According to HSE06@PBE, a 2D sheet of Ga2SeS (remark: doubtful) has an ionization potential of 6.4 eV.
Experimentally, HfMn6Sn6 (P6/mmm) has an ordered moment of 2.18 μB (for Mn, at 2 K, by neutron diffraction). According to PBEsol, HfMn6Sn6 [P6/mmm, hexagonal] has a largest spin moment on one atom of 2.244 μB.